formula, space group, system, functional, remark, V/N [A^3/atom], measured
MoAs, P-6m2, -, DFT (r2SCAN), -, 16.2, -
NaCa2PO, No. 123, -, DFT (r2SCAN), -, 18.9, -
Ca2MnO2Cl2, I4/mmm, -, rVV10, -, 16.4, -
LaNiON, No. 47, -, DFT-PBEsol, -, 12.7, -
TiO, P-62m, +3% biaxial strain in the (0001) plane, GFN1-xTB (tight binding), -, 10.5, unstrained TiO (Fm-3m): volume 9.89 Å³/atom (diffraction)
BeMg3SeTeS2, No. 8, +1.6% uniaxial strain along [010], PET-OMat-S+D3(BJ) (machine-learned potential), -, 23.2, -
MgGeP2, I-42d, -, DFT (r2SCAN), -, 22.0, -
full-Heusler MnFe2Si, -, -, DFT (r2SCAN), -, 10.7, volume 10.92 Å³/atom (diffraction)
Ta4N2PAs, P-6m2, -, DFT (r2SCAN), -, 13.7, -
HgTe, No. 136, +0.5% biaxial strain in the (001) plane, DFT (r2SCAN), -, 37.8, unstrained HgTe (F-43m): volume 33.50 Å³/atom (diffraction)
PdO2F, No. 20, -, SevenNet-0 (machine-learned potential), -, 11.5, -
ZrSiO4, No. 141, +1% biaxial strain in the (110) plane, PET-OMat-S+D3(BJ) (machine-learned potential), -, 11.1, unstrained ZrSiO4 (I41/amd): volume 10.94 Å³/atom (diffraction)
Ba2TaO4, No. 139, -, OFR2, -, 15.7, -
CuInBi, P63mc, -, DFT (r2SCAN), -, 23.8, -
Sc3Au2Zn, No. 123, -, DFT (LDA), -, 17.7, -
Lu2TaNbSe8, C2, -, r2SCAN+SOC, -, 24.2, -
Co3GeAl2, P4/mmm, -, hybrid DFT (HSE06), -, 11.6, -
Mg2CdHgZn2Te6, No. 3, -, hybrid DFT (HSE06), -, 29.1, -
YPdSi2, R-3m, -, vdW-DF3-opt1, -, 17.9, -
Cd2STe, No. 31, -, hybrid DFT (HSE06), -, 30.0, -
MnGa2S2Se2, No. 1, -, r2SCAN+rVV10, -, 23.0, -
WPt2Ni, No. 139, -, PET-OMat-S (machine-learned potential), -, 14.3, -
CaMgAu2Sn, F222, -, SG4, -, 22.5, -
NbIrCuAl, No. 216, -, DFT-PBEsol, -, 14.4, -
Ca2MgPAs, No. 36, -, DFT-PBEsol, -, 23.9, -
MgCd2SeTe2, P3m1, -, DFT-PBEsol, -, 31.6, -
CuPbAsO4, No. 2, +0.75% biaxial strain in the (001) plane, DFT (r2SCAN), doubtful: a label or description may not fit the structure that was computed, 15.5, -
La2Pd2PAsO2, P4mm, -, hybrid DFT (HSE06), -, 18.2, -
Cd3Ga3As3SeS2, Cm, -, SevenNet-0 (machine-learned potential), -, 25.4, -
Sc6CuP2, P-62m, -, DFT (r2SCAN), -, 19.2, -
B2NAs, No. 122, -, DFT (r2SCAN), -, 9.3, -
CdZn5Te6, No. 160, -, optB86b-vdW, -, 29.8, -